Measurements on PbB2O4 (phase not stated) find a formation enthalpy of -1556 kJ/mol (298 K). Calculations on PbB2O4 (Cccm) with r2SCAN-L (remark: doubtful: it includes the strain energy of another functional's geometry) yield a formation energy per atom of -2.1 eV atom⁻¹. Calculations on orthorhombic HfPbO₃ (Amm2, #38) with GLLB-SC yield a directionally averaged hole effective mass (harmonic mean) of 0.674 m0. With WC, we obtain for triclinic SnY₂Te₄ (P1̄, #2) (P1̄ ordering) (remark: doubtful) a directionally averaged hole effective mass (harmonic mean) of 0.550 m0. In experiments on WSSe (P3m1), the optical gap is 1.9 eV (film, 1 layer, 0 K, photoluminescence). With TASK, we obtain for trigonal WSSe (P3̄m1, #164) a calculated band-gap energy of 1.2 eV. Calculations on tetragonal Bi₂InAu₂Ag (P4̄m2, #115) with DFT (r2SCAN) yield a formation energy per atom of 0.0 eV atom⁻¹. With hybrid DFT (HSE06), we obtain for Mg3AuAg2 (P4/mmm) (remark: doubtful: it includes the strain energy of another functional's geometry) a formation energy per atom of -0.4 eV atom⁻¹. With PET-OMat-S (machine-learned potential), we obtain for tetragonal PbCd₂SiP₄ (I4̄2m, #121) a bulk modulus B_0 of 58 GPa. With hybrid DFT (HSE06), we obtain for cubic GaTaF₃ (Pm3̄m, #221) (in the VGaF₃ lattice) (remark: doubtful: a missing or small moment may come from starting with too little spin, or none) a DOS within ~0.4 eV of E_F of 0.815 states/eV per atom. Calculations on tetragonal Ga₅Ni₂Pt₂Ru (P4mm, #99) with DFT (PBEsol) yield an atomic volume of 13 Å^3/atom. With vdW-DF3-opt2, we obtain for tetragonal Mg₄Au₄Pt (I4/mmm, #139) (in the PtAu₄Ag₄ lattice) a calculated band-gap energy of 0.0 eV. With DFT (PBEsol), we obtain for hexagonal Ga₄Rh₂Zr₃ (P6̄, #174) a DOS within ~0.2 eV of E_F of 0.372 states/eV per atom. With DFT (PBEsol), we obtain for tetragonal Mn₂LuSi₂ (I4/mmm, #139) a formation energy per atom of -0.7 eV atom⁻¹. With N12, we obtain for monoclinic Sn₃In₃Co₄ (P2/c, #13) a DOS within ~0.4 eV of E_F of 0.708 states/eV per atom. Calculations on tetragonal Fe₂RuTa (P4/mmm, #123) with DFT (LDA) yield a DOS within ~0.2 eV of E_F of 1.291 states/eV per atom, a mean magnitude of the group velocity on the Fermi surface of 3.419 10⁵ m/s, a spin polarization near E_F of -28.08 % and a largest atomic spin magnetic moment of 0.853 μB. Calculations on tetragonal Al₅Ru₂Ta (I4/mmm, #139) (6 GPa) with HISS+SOC yield a calculated band-gap energy of 0.0 eV. With DFT (r2SCAN), we obtain for tetragonal Ti₂Sc₂PSb (I4mm, #107) a DOS within ~0.2 eV of E_F of 0.949 states/eV per atom. Calculations on tetragonal AgBSe₂ (I4̄2d, #122) with DFT (r2SCAN) yield a calculated direct gap E_g,dir of 2.134 eV. With DFT (PBEsol), we obtain for orthorhombic Ni₇FeB₄ (Cmm2, #35) (applied [001]–[010] shear of +1.5%) a net magnetization of 0.2 μ_B/atom. With SG4, we obtain for RbNaCu4Cl4I2 (Pm) a calculated direct gap E_g,dir of 2.035 eV. With DFT (PBEsol), we obtain for hexagonal Al₃Zn₂NiY₃ (P6̄2m, #189) (uniaxial strain ε = +1% along [0001]) an atomic volume of 19 Å^3/atom. Calculations on monoclinic Ni₄PdCo₃ (C2/m, #12) ((100) in-plane biaxial strain of -1%) with EAM (force field) yield an atomic volume of 11 Å^3/atom. Calculations on tetragonal BiBa₄Te₂I (I4/mmm, #139) with DFT (PBEsol) yield a formation energy per atom of -1.6 eV atom⁻¹. With mBEEF, we obtain for tetragonal ZnMgCaSi₂ (I4̄m2, #119) a formation energy per atom of -0.3 eV atom⁻¹. With MS0, we obtain for tetragonal ordered Mg₀.₅Zn₀.₅Pd (P4/mmm, #123) (67% unlike-species pairs, P4/mmm ordering) (remark: doubtful: it includes the strain energy of another functional's geometry) a total-energy difference E − E(ordered Fm3̄m) of -15.92 meV/atom. Measurements on GaP0.6As0.4 (alloy, F-43m) find a band gap of 2.1 eV (300 K). With DFT (LDA), we obtain for monoclinic ordered GaP₀.₆As₀.₄ (C2, #5) a calculated band-gap energy of 1.2 eV. With DFT (r2SCAN), we obtain for orthorhombic Al₅P₂AsSb₂ (Imm2, #44) an electron effective mass of 0.27 m0. Calculations on monoclinic Pt₂HfSe₆ (C2/m, #12) with r2SCAN+rVV10 yield a formation energy per atom of -0.8 eV atom⁻¹. Calculations on trigonal Mo₃WS₄Se₂Te₂ (P3m1, #156) with PET-OMat-S (machine-learned potential) (remark: doubtful: it includes the strain energy of another functional's geometry) yield a formation energy per atom of -0.6 eV atom⁻¹. Calculations on NpSi2 (C2/c) with N12 yield a DOS within ~0.4 eV of E_F of 1.649 states/eV per atom and a largest atomic spin magnetic moment of 3.482 μB. Calculations on trigonal ordered PtSe₁.₂Te₀.₈ (P3̄m1, #164) (uniaxial strain ε = +0.75% along [11̄00]) with r2SCAN+D3(BJ) yield an atomic volume of 22 Å^3/atom. Calculations on LiCoCl3 (Cmc21) (spins alternating (001) planes) with r2SCAN+rVV10 yield a largest atomic spin magnetic moment of 2.577 μB. Experiment gives unstrained Li3Sb (P63/mmc) a volume of 19.88 Å³/atom (diffraction). Calculations on hexagonal Li₃Sb (P6₃/mmc, #194) ((0001) in-plane biaxial strain of +1.2%) with DFT (PBEsol) yield an atomic volume of 20 Å^3/atom.